Task: estimate the PBE result for IrCo2Ni in Pmm2.
Answer: density of states within about 0.2 eV of the Fermi level 1.062 states/eV per atom, mean Fermi velocity 2.607 10⁵ m/s, spin polarisation near the Fermi level -29.26 % and largest spin moment on one atom 1.889 μB

Task: estimate the r2SCAN result for a sheet of MoS2 (+1.5% uniaxial strain along a shortest lattice vector) (remark: without LO-TO splitting).
Answer: highest zone-center phonon frequency 467 cm⁻¹

Task: estimate the PBE result for In3GaAlAs5 in Cm (with the lattice vectors of In3GaAlSb5).
Answer: mean distance to the nearest neighbour 2.727 Å and mean distance from the As site to its 4 nearest neighbours 2.803 Å

Task: estimate the r²SCAN+D3(BJ) result for Mg2GeSnO6 in Cc (+1% equibiaxial strain in (100)).
Answer: mean electron effective mass 0.39 electron masses

Task: estimate the GW (G₀W₀@PBE) result for BaSe in Fm-3m (on the lattice of BaS).
Answer: calculated smallest direct gap 2.952 eV
In the lab, unstrained BaSe (NaCl structure, Fm-3m) shows a smallest direct gap of 3.66 eV (2 K, at X).

Task: estimate the HSE03 result for a 2D form of ordered NbSe1.5S0.5 (remark: doubtful: this k-mesh is coarse for a metal).
Answer: work function 5.84 eV

Task: estimate the r²SCAN+D3(BJ) result for SCl in Aea2.
Answer: density 2.094 g/cm³, mean distance to the nearest neighbour 2.007 Å, lattice constant a 12.93 Å, lattice constant b 6.555 Å, lattice constant c 5.055 Å and mean distance from the Cl site to its first shell of neighbours 2.092 Å

Q: What does PBEsol give for Zn2Ta2O7 in Fd-3m?
A: The elastic constant C44 is 64.45 GPa, the Poisson's ratio (Hill average) is 0.287, the longitudinal speed of sound in a polycrystal is 5.705 km/s, the transverse speed of sound in a polycrystal is 3.119 km/s and the elastic Debye temperature is 452.8 K.

Q: What does PBE0 give for CdAl2SnO6 in P-3m1?
A: The calculated smallest direct gap is 1.131 eV.

Q: What does PET-OMat-S+D3(BJ) (machine-learned potential) give for epsilon-gallium telluride (remark: without LO-TO splitting)?
A: The highest zone-center phonon frequency is 277 cm⁻¹.
When GaTe (monoclinic, C2/m) is measured, the highest zone-centre phonon is 283.8 cm⁻¹ (angle-resolved polarized Raman).

Q: What does PBE give for Ti3CN2 in P2_1/m (-1% equibiaxial strain in (001))?
A: The volume is 9.6 Å³ per atom.

Q: What does PBE give for α-lithium antimonide?
A: The calculated band gap is 0.48 eV.
As measured, it has a band gap of 1.0 eV (hexagonal, n-type photocathode).